First-principles data

Formula	Space group	Case	Functional	Remark	Result	observed
Sr₂SiF₈(001) surface	C2/m	slab thickness = 13.1 Å	WC	doubtful: it includes the strain energy of another functional's geometry	γ_surf 0.62 J m⁻²	-
Cd₄HgSe₅(112̄0) surface	R3m	slab thickness = 6.5 Å	HSEsol	-	computed band gap E_g 2.03 eV	-
HfSn₃S₇Se	Cm	neutral Se-on-S antisite (site 2 of 7), 24-atom simulation cell	r2SCAN+D3(BJ)	-	average displacement of first-nearest-neighbor atoms away from the defect site 0.021 angstrom; maximum host-atom displacement 0.103 angstrom	-
Cs2PdAuO4	Amm2	(010) surface, 10.4 Å film	r2SCAN+D3(BJ)	-	E_vac − E_F 3.58 eV	-
Au₄AgSn	-	(010) film, ca. 13 Å thick, in the ordered crystal's own setting, outermost Au sites occupied by Co	DFT (PBEsol)	-	mean nearest-neighbor separation 2.628 angstrom; distance between the outermost atomic planes 10.83 angstrom; nearest-neighbour distance from a substitution site to the rest of the slab 2.470 angstrom	-
Ca₂Rh₃P	R3̄m	neutral Ca monovacancy, 24-atom supercell, referenced to the pure elements	r2SCAN+SOC	-	ΔE_f 1.97 eV	-
H₃OBr	R3m	sheet, number of layers: 1	TASK	doubtful	ionization energy 8.25 eV	-
chromium(III) oxide chloride	-	N-for-O substitution in a sheet, 12.5% N substitution	LAK	-	computed maximum gap around the Fermi energy 1.368 eV; computed HOMO-LUMO gap 0.379 eV	-
InNiSb	F4̄3m	-	r2SCAN meta-GGA	-	length of lattice vector a 6.218 angstrom	-
TiTa	Cmmm	-	r2SCAN meta-GGA	-	ΔE_f 0.09 eV atom⁻¹	-
CsCl-type potassium fluoride(110) surface	-	slab thickness = 11.2 Å	HLE17	-	computed direct band gap 6.181 eV	bulk KF (Fm-3m): optical gap 9.8 eV (lowest absorption peak)
MgHgZn₂TeSe₃	P1	-	DFT (PBEsol)	-	transverse sound velocity v_t of the polycrystalline aggregate 1.840 km s⁻¹; Debye temperature from elastic constants 207.2 K	-
Cu2HfP2	P-3m1	-	DFT (PBEsol)	-	ΔE_f -0.67 eV atom⁻¹	-
Fe₅Ge	P3̄m1	-	r2SCAN+rVV10	-	DOS within ~0.4 eV of E_F 0.542 states/eV per atom; spin polarization ratio near the Fermi energy -36.57 %; largest local spin magnetic moment μ_spin 2.808 μB	-
CrRh₆Sn	P4/mmm	-	r2SCAN meta-GGA	-	DOS within ~0.4 eV of E_F 0.866 states/eV per atom; spin polarization ratio near the Fermi energy 20.48 %; largest local spin magnetic moment μ_spin 2.335 μB	-
alpha-copper indium selenide	-	Hf-for-In substitution, 1 of 8 replaced	DFT (PBEsol)	-	computed HOMO-LUMO gap 0.000 eV	-